Calculated properties

In the lab, InI (Cmcm) shows a = 4.75, b = 12.76, c = 4.91 Å (diffraction, on the paper's own axes) and a density of 5.32 g/cm³. r2SCAN gives orthorhombic InI [Cmcm] an a-axis length of 4.880 angstrom, a unit-cell edge length b of 12.89 angstrom, a c lattice constant of 4.817 angstrom, a theoretical density of 5.299 g/cc and a ⟨dNN⟩ of 3.222 angstrom.
PBEsol gives monoclinic AlAg3Co2 [P2/m] (on the lattice of Co2Ag3Cu) a net magnetic moment μ of 0.5 μB/atom.
r2SCAN gives Ga3AlN2P2 [Cm] a volume per atom of 15 Å³ per atom.
PBE predicts that HfZrGeSiO8 [I-4] (+2.25% uniaxial strain along [100], other dimensions held) has an orientationally averaged effective hole mass (harmonic average) of 1.450 m_0 and a stress along the uniaxial loading direction (positive for tension) of 8.522 GPa.
PBEsol gives orthorhombic In3CuNi2 [Cmmm] (on the lattice of Ni2AuIn3) an electronic DOS in a window of about ±0.2 eV centered on the Fermi energy of 0.505 states/eV per atom.
PBEsol gives a 2D slab of ReMoV2S8 (+4.5% uniaxial strain in its plane, at right angles to a shortest lattice vector, other dimensions held) an electronic DOS in a window of about ±0.2 eV centered on the Fermi energy of 0.300 states/eV per atom.
Measurements on Cu2S (phase not stated) find a Debye temperature of 145 K. revPBE predicts that cubic Cu2S [Pn-3m] has a polycrystalline Poisson's ratio ν (Hill average) of 0.488, a longitudinal wave speed cL in a polycrystal of 3.734 km s⁻¹, a polycrystalline shear wave velocity of 0.562 km s⁻¹ and a Debye characteristic temperature from elastic data of 69.14 K.
WC predicts that AlTaCSi [R3m] (on the lattice of HfTaCSi) has an electronic DOS in a window of about ±0.2 eV centered on the Fermi energy of 0.335 states/eV per atom and a mean magnitude of the group velocity on the Fermi surface of 5.705 10⁵ m/s.
Experiment gives unstrained Ag2Se (P212121) a volume of 19.80 Å³/atom (diffraction). LDA predicts that naumannite (Ag2Se) (-1.5% biaxial strain in the (001) plane) (remark: doubtful: it relaxed to a cell whose proportions differ from the given one's by over 8%) has a volume per atom of 19 Å³ per atom.
LDA gives trigonal RbCs2Ge3I9 [P-3m1] a volume per atom of 39 Å³ per atom.
MACE-MPA-0 (machine-learned potential) predicts that Li2NiIn [F-43m] has a volume per atom of 15 Å³ per atom.
Measurements on CsO2 (I4/mmm) at ambient pressure find a volume of 24.55 Å³/atom (diffraction). LDA predicts that tetragonal CsO2 (at 6 GPa) has a volume per atom of 18 Å³ per atom.
vdW-DF-C09 predicts that rhombohedral InScY2N4 [R3m] (-1.5% biaxial strain in the (0001) plane) has a theoretical minimum direct band gap of 1.304 eV.
MACE-MPA-0 (machine-learned potential) predicts that zinc-blende GeC [F-43m] has a Hill-averaged shear modulus GH of 114.8 GPa, a polycrystalline Young's modulus (Hill) of 284.3 GPa, an elastic constant C11 of 281.3 GPa, an elastic constant C12 of 130.8 GPa, an elastic constant C44 of 152.4 GPa and a polycrystalline Poisson's ratio ν (Hill average) of 0.238.
PBE gives Zr2Zn [I4/mmm] a bulk modulus B0 of 98 GPa.
PET-OMat-S (machine-learned potential) gives monoclinic Co3TaTi2 [Cm] a bulk modulus B0 of 167 GPa.
PBEsol gives rhombohedral ordered NaCl0.8Br0.2 [R-3m] (-1.5% biaxial strain in the (0001) plane) a strain energy Es of 1.892 meV atom⁻¹ and an average in-plane normal stress (+ tensile, − compressive) of -0.685 GPa.
PBEsol gives CdZnCl4 [I-4] (-0.5% biaxial strain in the (100) plane) a volume per atom of 28 Å³ per atom.
PET-OMat-S (machine-learned potential) gives monoclinic Zr2HfCN2 [C2/m] (+0.5% biaxial strain in the (001) plane) a volume per atom of 12 Å³ per atom.
AM05 gives rhombohedral B6P [R-3m] a volume per atom of 9 Å³ per atom.
MS2 predicts that δ-TaN [Fm-3m] has a mean magnitude of the group velocity on the Fermi surface of 10.17 10⁵ m/s.
In the lab, Fe6ZrGe6 (P6/mmm) shows an ordered moment of 1.96 μB (for Fe, 2 K, powder neutron diffraction). PBE gives hexagonal Fe6ZrGe6 [P6/mmm] an electronic DOS in a window of about ±0.4 eV centered on the Fermi energy of 0.856 states/eV per atom, a spin polarization P close to the Fermi level of -20.35 % and a maximum local spin moment of 1.941 μ_B.
PBE predicts that cubic ordered Mg0.75Zn0.25S [Pm-3m] (-1.5% biaxial strain in the (001) plane) has a strain energy Es of 4.139 meV atom⁻¹ and an average in-plane normal stress (+ tensile, − compressive) of -2.649 GPa.
PET-OMat-S (machine-learned potential) predicts that monoclinic Co3Ir4Ru [P2] has a lowest optical phonon frequency at Γ (imaginary shown as negative) of 83.17 cm^-1.
PET-OMat-S (machine-learned potential) predicts that Pt2Ni2GeSi3 [Pm] (+0.75% uniaxial strain along [100]) has a strain energy Es of 0.257 meV atom⁻¹ and a stress along the uniaxial loading direction (positive for tension) of 0.796 GPa.
r2SCAN gives trigonal ZrRbCsF6 [P-3m1] (+1.5% uniaxial strain along [1-100]) (remark: doubtful) an effective mass of electrons of 4.22 m_0.
HSE06@PBE predicts that hexagonal SnZnS2 [P-6m2] has a theoretical minimum direct band gap of 1.301 eV.
Measurements on unstrained SiC (3C, F-43m) find a hole mass of 0.45 m_e. PBE+D3(BJ) gives 3C-SiC [F-43m] (-1% uniaxial strain along [001]) an orientationally averaged effective hole mass (harmonic average) of 0.494 m_0, a strain energy Es of 1.161 meV atom⁻¹ and a stress along the uniaxial loading direction (positive for tension) of -3.154 GPa.
Experiment gives SiO2 (P3221) a formation enthalpy of -910.4 kJ/mol, or -3.145 eV/atom (α-quartz, single crystal, 298 K). r2SCAN predicts that α-quartz SiO2 [P3221] (remark: doubtful: it includes the strain energy of another functional's geometry) has a formation enthalpy of -2.9 eV atom⁻¹.
PBE gives hexagonal ordered Ge1.5Si1.5N4 [P-6] an effective mass of electrons of 0.36 m_0.
PBEsol gives NbPF [Cmmm] (-3.6% uniaxial strain along [010], other dimensions held) a ⟨dNN⟩ of 2.240 angstrom, a shortest bond length from Nb to its first coordination sphere of 2.157 angstrom and a maximum first-shell bond length around niobium of 2.161 angstrom.
Measurements on SnCdO3 (perovskite) find a band gap of 3.0 eV. HSE06@PBE gives rhombohedral SnCdO3 [R32] a theoretical energy band gap of 2.0 eV.